Simulation summary

Within DFT (r2SCAN), Zr2TiPtSi4 [Pm] (+2% biaxial strain in the (001) plane) is found to have a V/N of 17.0 Å³/atom. Within PBE+D3(BJ), MoReSe₄ [P6̄m2] is found to have a V/N of 19.3 Å³/atom. Hf5Ti3N8 [C2/m] was studied in MACE-MPA-0 (machine-learned potential), where its V/N equals 11.0 Å³/atom. Within DFT (PBEsol), La2TiO5 [Pnma] (+2% biaxial strain in the (001) plane) is found to have a V/N of 15.4 Å³/atom. Experiment gives unstrained La2TiO5 (Pnma) a volume of 15.46 Å³/atom (293 K, diffraction). Within DFT (PBE), Rb3CsCl3I [Pm-3m] (+1% uniaxial strain along [110]) is found to have a V/N of 43.8 Å³/atom. scandium aluminate [I4/mcm] was studied in WC, where its V/N equals 9.4 Å³/atom. Measurements on ScAlO3 (Pnma) find a volume of 9.30 Å³/atom (diffraction). Ge₂BiSb₃Te₈ [Pm] (under biaxial strain of -1% in the (001) plane) was studied in rev-vdW-DF2, where its V/N equals 31.3 Å³/atom. Within DFT (r2SCAN), Ag₂PdO₂ [Immm] (under 8 GPa) is found to have a V/N of 12.8 Å³/atom. Experiment gives Ag2PdO2 (Immm) at ambient pressure a volume of 13.56 Å³/atom (diffraction). PdNi3GeSi3 [Pm] (-1% biaxial strain in the (100) plane) was studied in PET-OMAD-S (machine-learned potential), where its V/N equals 12.7 Å³/atom. Within PET-MAD-S 1.6 (machine-learned potential), Cd₂InAs [P6₃/mmc] (under 2 GPa) is found to have a V/N of 23.5 Å³/atom. Within CHGNet 0.3.0 (machine-learned potential), hafnium titanate [Pmn2₁] (+1.5% uniaxial deformation along [010]) is found to have a V/N of 18.2 Å³/atom. Within DFT (PBEsol), Sn₃P₄ [P6₃/m] is found to have a V/N of 28.8 Å³/atom. CsY₂CAs [P4mm] (under biaxial strain of +0.5% in the (001) plane) was studied in DFT (PBE), where its V/N equals 35.3 Å³/atom. Within MACE-MPA-0 (machine-learned potential), BiCu [P6₃/mmc] is found to have a V/N of 21.7 Å³/atom. Within Stillinger-Weber (force field), wurtzite CdTe [P63mc] (-0.8% biaxial strain in the (0001) plane) is found to have a V/N of 34.1 Å³/atom. Experimentally, unstrained CdTe (F-43m) has a volume of 34.01 Å³/atom (diffraction). rock-salt niobium monocarbide was studied in AM05, where its V/N equals 10.9 Å³/atom. Measurements on it find a volume of 11.16 Å³/atom (diffraction).